At the AM05 level, Fe2Pd4CuPt [Cmmm] (at 12 GPa) shows a near-Fermi-level density of states (DOS, window half-width ≈ 0.2 eV) of 0.699 states/eV per atom, a degree of spin polarisation around EF of -36.90 % and a maximum local spin moment of 3.136 μ_B.

According to PET-OMAD-S+D3(BJ) (machine-learned potential), HgCd3S3Se [P3m1, No. 156] has an elastic modulus C44 of 11.64 GPa, a νH of 0.397, a polycrystalline longitudinal elastic wave velocity vl of 3.695 km/s, a polycrystalline transverse sound velocity of 1.525 km/s and a θD^el of 175.8 K.

At the PBEsol+D4 level, BrCl [Cmcm, No. 63] ((100) biaxial strain, ε = +1%) (remark: doubtful: it relaxed to a cell whose proportions differ from the given one's by over 8%) shows an average volume per atom of 27.8 A^3/atom.

At the PBEsol level, ordered Mg0.25Cd0.75O [P-43m, No. 215] shows a Voigt–Reuss–Hill shear modulus of 22.22 GPa, a Hill-averaged Young's modulus of 62.44 GPa, an elastic modulus C11 of 122.8 GPa, an elastic modulus C12 of 102.3 GPa and an elastic modulus C44 of 36.98 GPa.

At the MACE-MPA-0 (machine-learned potential) level, Ni2RhTa [I4/mmm, No. 139] shows an elastic modulus C44 of 145.8 GPa, a νH of 0.307, a polycrystalline longitudinal elastic wave velocity vl of 5.624 km/s, a polycrystalline transverse sound velocity of 2.969 km/s and a θD^el of 416.1 K.

At the r2SCAN level, Ba2ZrGeO6 [Fm-3m] (remark: doubtful: two programs disagree under PBEsol) shows a frequency of the lowest Γ-point optical mode (negative values denote imaginary frequencies) of 131.9 cm⁻¹.

At the WC level, InZr7 [Fm-3m, No. 225] shows a calculated band gap Eg of 0.00 eV.

At the PBEsol level, AgLaMgP2 [P3m1, No. 156] (remark: without LO-TO splitting) shows a maximum zone-center phonon frequency (no LO-TO splitting) of 315 cm⁻¹.

According to HSE06+D3(BJ), HfS2 [R-3m, No. 166] has a calculated band gap Eg of 1.77 eV. Measurements on HfS2 (1T, CdI2-type, P-3m1) find a band gap of 1.99 eV (300 K, optical absorption).

At the MACE-MPA-0 (machine-learned potential) level, InHgSe [P-6m2, No. 187] shows a formation enthalpy of -0.30 eV atom⁻¹.

According to PBEsol, Al2GaP3 [Pmn21, No. 31] has a frequency of the lowest Γ-point optical mode (negative values denote imaginary frequencies) of 80.34 cm⁻¹, an average κL at 300 K of 35.02 W/mK and a mean phonon thermal conductivity κph at 300 K, excluding phonon-isotope scattering of 35.66 W/mK.

At the OFR2 level, Nb3TaCN [Imm2, No. 44] (remark: doubtful: it includes the strain energy of another functional's geometry) shows a formation enthalpy of -0.72 eV atom⁻¹.